| formula | space group | case | theory | result | measured |
|---|---|---|---|---|---|
| Cu3Ga2Hf2Ni | P3m1, no. 156 | - | rev-vdW-DF2 | average DOS within approximately ±0.4 eV of the Fermi level 0.449 states/eV per atom | - |
| CoIrSi2Sr2 | P-4m2, no. 115 | Pt-for-Ir substitution, on 1 of 4 sublattice sites | r2SCAN meta-GGA | average DOS within approximately ±0.4 eV of the Fermi level 0.480 states/eV per atom | - |
| AlMoN2Ta2 | P4/nmm, no. 129 | Ga-for-Al substitution, on 1 of 8 sublattice sites | r2SCAN+rVV10 | average DOS within approximately ±0.4 eV of the Fermi level 0.290 states/eV per atom | - |
| B6Ce4Fe3 | R-3m, no. 166 | neutral Fe monovacancy (6-fold site), simulation box of 52 atoms | DFT (PBEsol) | average DOS within approximately ±0.4 eV of the Fermi level 1.212 states/eV per atom; spin polarisation near the Fermi level -2.56 %; net spin magnetic moment per cell 7.113 μ_B; largest single-site spin moment (m_max) 2.483 μ_B | - |
| Ce3AlN | Pm-3m | Pb substituting for Al, 1 in 7 | MGGAC | average DOS within approximately ±0.4 eV of the Fermi level 0.831 states/eV per atom; spin polarisation near the Fermi level 42.02 %; net spin magnetic moment per cell 20.38 μ_B; largest single-site spin moment (m_max) 0.958 μ_B | - |
| Al3FeSi2 | Pbcn, no. 60 | Ni-for-Fe substitution, on 1 of 4 sublattice sites | HSE06 hybrid DFT | average DOS within approximately ±0.4 eV of the Fermi level 0.168 states/eV per atom | - |
| Al5InN3P3 | P3m1, no. 156 | Si-for-N substitution (site 1 of 3), on 1 of 12 sublattice sites | r2SCAN meta-GGA | average DOS within approximately ±0.4 eV of the Fermi level 0.049 states/eV per atom | - |
| Co2Ni7Pt2 | C2/m, no. 12 | - | optPBE-vdW | average DOS within approximately ±0.4 eV of the Fermi level 1.375 states/eV per atom; spin polarisation near the Fermi level -52.31 %; largest single-site spin moment (m_max) 1.736 μ_B | - |
| Pd3Pt4 | Immm, no. 71 | - | DFT (PBEsol) | average DOS within approximately ±0.4 eV of the Fermi level 1.582 states/eV per atom | - |
| AsBi3Sc8Te4 | R-3m, no. 166 | P-for-Te substitution (site 1 of 2), on 1 of 8 sublattice sites | r2SCAN meta-GGA | average DOS within approximately ±0.4 eV of the Fermi level 0.514 states/eV per atom | - |
| Pd3Te4 | C2/m, no. 12 | - | MS-PBEl | average DOS within approximately ±0.4 eV of the Fermi level 0.506 states/eV per atom | - |
| Ge3PdSr | I4mm, no. 107 | Cd-for-Pd substitution, on 1 of 5 sublattice sites | r2SCAN+SOC | average DOS within approximately ±0.4 eV of the Fermi level 0.297 states/eV per atom | - |
| Ge2Ni4Si2Zr3 | Cm, no. 8 | - | r2SCAN meta-GGA | average DOS within approximately ±0.4 eV of the Fermi level 0.392 states/eV per atom; formation energy referenced to the Immm phases of Zr3Ni4Ge4 and Zr3Ni4Si4 0.103 meV per atom | - |
| Ti3AlC2 | P63/mmc | Mg substituting for Ti (6-fold site), 1 in 24 | DFT-LDA | average DOS within approximately ±0.4 eV of the Fermi level 0.323 states/eV per atom | - |
| Ga2AlNAs2 | Cm | - | HSE06 hybrid DFT | average DOS within approximately ±0.4 eV of the Fermi level 0.013 states/eV per atom | - |
| N2Sc3Zn | P63/mmc, no. 194 | - | r2SCAN meta-GGA | average DOS within approximately ±0.4 eV of the Fermi level 0.460 states/eV per atom | - |
| IrLi2Mg | P-43m, no. 215 | Ca-for-Mg substitution (next to 4 Ir, 4 Li and 6 Mg), on 1 of 8 sublattice sites | HSE12s | average DOS within approximately ±0.4 eV of the Fermi level 0.262 states/eV per atom | - |
| MnCoNi6 | C2/m | neutral Ni vacancy (next to 1 Co, 3 Mn and 8 Ni), 32-atom cell | HSE06 hybrid DFT | average DOS within approximately ±0.4 eV of the Fermi level 0.276 states/eV per atom; spin polarisation near the Fermi level -21.96 %; largest single-site spin moment (m_max) 3.981 μ_B | - |
| HfZrAg2 | Cmm2 | - | r2SCAN meta-GGA | average DOS within approximately ±0.4 eV of the Fermi level 0.503 states/eV per atom; arithmetic mean of the Voigt and Reuss shear moduli 53.32 GPa; Young's modulus (Voigt–Reuss–Hill average) 139.4 GPa; Poisson's ratio νH in the Hill approximation 0.308; aggregate compressional wave velocity VP 4.327 km s⁻¹; vt (polycrystal) 2.280 km s⁻¹ | - |
| OZn2Zr4 | P-1, no. 2 | - | HSE06 hybrid DFT | average DOS within approximately ±0.4 eV of the Fermi level 0.576 states/eV per atom | - |
| InNb3Ru4 | R-3m, no. 166 | Pt-for-Ru substitution (next to 1 In, 7 Nb and 6 Ru), on 1 of 16 sublattice sites | r2SCAN+rVV10+SOC | average DOS within approximately ±0.4 eV of the Fermi level 0.752 states/eV per atom | - |
| D019 Fe3Sn | - | - | r2SCAN meta-GGA | average DOS within approximately ±0.4 eV of the Fermi level 0.539 states/eV per atom; spin polarisation near the Fermi level -31.92 %; largest single-site spin moment (m_max) 2.785 μ_B | ordered moment 2.27 μB (single crystal, for Fe, 2 K, SQUID saturation magnetisation per Fe) |
| As3Sc8SeTe3 | R-3m, no. 166 | neutral native Te interstitial, simulation box of 30 atoms | HSE06 hybrid DFT | average DOS within approximately ±0.4 eV of the Fermi level 0.379 states/eV per atom | - |
| AgIn2Nb | P4/mmm, no. 123 | Cu-for-Ag substitution, on 1 of 8 sublattice sites | r2SCAN meta-GGA | average DOS within approximately ±0.4 eV of the Fermi level 0.312 states/eV per atom | - |